At the HSE06 hybrid DFT level, La2Cu2Sn (Cmmm, orthorhombic) (remark: without LO-TO splitting) shows a highest optical phonon frequency at Γ of 153 cm⁻¹.
At the DD-RSH-CAM level, α-stannous sulfide (under biaxial strain of +3% in the (100) plane) (remark: doubtful: the result may owe much to the strain of another method's geometry) shows a theoretical E_g (direct) of 1.730 eV. In experiments on unstrained SnS (alpha-SnS, orthorhombic Pnma), the smallest direct gap is 1.3 eV (single crystal, 300 K, spectroscopic ellipsometry).
According to PBEsol+D3, In2Ga2Te3Se3 (Cm) (remark: doubtful: it includes the strain energy of another functional's geometry) has a ΔE_f of -0.4 eV atom⁻¹.
According to r2SCAN meta-GGA, HfTi2GeC4 (P3m1, trigonal) has a mass density of 6.086 g/cm³, a mean NN distance of 2.026 Å, a lattice parameter a of 3.414 Å, a c of 10.67 Å and a mean Ge-site bond distance (CN = 4) of 2.035 Å.
At the HSE06 hybrid DFT level, IrIn2 (C2/m, monoclinic) (under biaxial strain of +1.5% in the (001) plane) shows a theoretical band gap of 0.0 eV.
At the DFT (PBEsol) level, SrCu2O4 (Pmna, orthorhombic) (remark: without LO-TO splitting) shows a highest optical phonon frequency at Γ of 679 cm⁻¹.
According to LDA+SOC, ordered CaCd0.5Zn1.5Se3 (P3m1, trigonal) has a reciprocal of the direction-averaged inverse hole effective mass of 0.420 mₑ.
At the mTASK level, BaSe3 (P-421m) (at 0.5 GPa) shows a theoretical E_g (direct) of 2.038 eV. In the lab, BaSe3 (P-421m) at ambient pressure shows a smallest direct gap of 1.7 eV (powder, optical absorption edge).
At the LAK level, 3R-TaS2 (R3m) (-1% uniaxial strain along [0001]) shows a density of states N(E) averaged over approximately E_F ± 0.2 eV of 0.729 states/eV per atom and an average electron speed at the Fermi level of 2.734 10⁵ m/s.
At the rVV10 level, ordered SnS0.5SeTe0.5 (P3m1, trigonal) shows a ΔE_f of -0.3 eV atom⁻¹.
According to DFT (PBEsol), ScAgPdIn (I-4m2, tetragonal) (using the ScIrPdIn cell parameters) has a density of states N(E) averaged over approximately E_F ± 0.2 eV of 0.481 states/eV per atom and an average electron speed at the Fermi level of 4.640 10⁵ m/s.
At the DFT-LDA level, CuHg2AlS4 (I-42m, tetragonal) shows a volume of 21 Å3/atom.